Simulation summary

HSE06 gives TlBiTe2 (thallium bismuth telluride) in No. 166 a calculated E_g^dir of 0.68 eV.

r²SCAN with independent particles and HSE06's gap predicts that Sr6HgRe12O48 in P422 (gap: HSE06, wavelength: 420, thickness: 500) has a spread in the absorption edge across light polarizations of 0.05 eV, a linear absorption coefficient at a wavelength of 420 nm of 0.00 per μm, a theoretical maximum solar cell efficiency for a film 500 nm thick of 0.3 %, a high-frequency dielectric constant ε_∞ in the independent-particle approximation of 3.32 and a V_d of 24.0.

r²SCAN+rVV10 gives Tl2BaTe4 in No. 97 a mass per unit volume of 6.66 g cm⁻³, an E_coh of 3.12 eV per atom and a DOS(E_F) of 0.019 per eV per atom.

r²SCAN, from the Fermi surface predicts that KRhBi in No. 129 has an average plasma frequency ω_p of 2.52 eV.

r2SCAN predicts that KAsH2 in No. 5 has a mass per unit volume of 2.27 g cm⁻³, a signed distance to the hull of all other phases (positive above) of -5 meV/atom and an E_coh of 2.40 eV per atom.

HSE06 gives BaAsS3 in No. 14 a calculated E_g^dir of 3.36 eV.

PBE predicts that Na2Ag2MgTe3 in No. 186 has a ΔH_f of -0.62 eV per atom.

phonons alone in r²SCAN, at 300 K predicts that YThP2 in No. 141 has an electron λ_mfp (300 K, r2SCAN) of 12.2 nm.

r2SCAN predicts that CaCuH2 in No. 123 has a V/N of 11.1 Å^3/atom.

PBEsol, Reuss's bound at 300 K gives Sc4Ir7Si6 in No. 229 a Reuss-averaged bulk modulus at 300 K (PBEsol) of 199.7 GPa.

r2SCAN predicts that Bi2Ti3As2O12 in R3 has a mass per unit volume of 6.16 g cm⁻³, a signed distance to the hull of all other phases (positive above) of 70 meV/atom and an E_coh of 5.29 eV per atom.

DD-r²SCANH with spin-orbit coupling gives demicheleite-(Cl) (bismuth sulfochloride) an E_g^dir − E_g (DD-r2SCANH) of 0.09 eV.

r²SCAN+rVV10 predicts that CsAlGeSe4 in No. 82 has a minimum optical phonon frequency at q = 0 of 7 cm^-1, a highest zone-centre vibrational frequency including the LO shift of 424 cm^-1 and a mean polar phonon frequency of 8 cm^-1.

r2SCAN predicts that RbNa2TaS4 in No. 121 has a calculated E_g^dir of 2.95 eV.

r²SCAN+rVV10 predicts that K2CuGaP2 in No. 62 has a ΔH_f of -0.51 eV per atom.

r2SCAN predicts that Fe4Al in R-3m has a V/N of 12.0 Å^3/atom.

Measurements on ZnSeO3 (phase not stated) find a formation enthalpy of -155.9 kcal/mol (298 K). r2SCAN gives ZnSeO3 (zinc selenite) in No. 62 a ΔH_f of -1.15 eV per atom.

r2SCAN gives Fe7GaN8 in No. 216 a m_h* along the heaviest direction of 1.54 m_0, an energy separation to the next band at the valence band maximum of 0.39 eV, a minimum interband spacing to the next-higher band over near-edge electron states of 0.26 eV, a minimum energy spacing between the highest and second-highest valence bands near the band edge of 0.15 eV, a splitting between the spin-up and spin-down conduction band minima of 0.00 eV and a depth of the highest opposite-spin valence state below the valence band maximum of 0.00 eV.

r²SCAN+rVV10 predicts that KCu4S3 in No. 63 has a current spin polarisation (positive for majority spin) of 0.0 %, a r.m.s. velocity on the Fermi surface of 3.46 10⁵ m/s, a smallest principal plasma frequency of 0.76 eV, a bulk resistivity times mean free path, ρ_0λ of 36.6 10⁻¹⁶ Ω m², a resistivity × electron MFP, best axis of 14.2 10⁻¹⁶ Ω m² and a ρλ along the worst axis of 227.3 10⁻¹⁶ Ω m².

r²SCAN+rVV10 gives monoclinic sodium antimony disulfide in No. 15 a m_h* along the heaviest direction of 0.84 m_0, an energy separation to the next band at the valence band maximum of 0.90 eV, a minimum interband spacing to the next-higher band over near-edge electron states of 0.00 eV, a minimum energy spacing between the highest and second-highest valence bands near the band edge of 0.82 eV and a max(m_e*, m_h*) over all directions of 4.51 m_0.

As measured, CuTe (Pmmn) has a volume of 21.37 Å³/atom (diffraction). r²SCAN+rVV10 predicts that CuTe (copper monotelluride) in No. 164 has a V/N of 23.5 Å^3/atom.

r2SCAN gives Ba4Zn5As2O6 in I4/mmm a net magnetization of 0.00 μ_B/atom.

HSE06 gives TlYO2 in P63/mmc a V/N of 16.9 Å^3/atom.

PBEsol predicts that Na4AlGe in No. 129 has a ΔH_f of -0.08 eV per atom.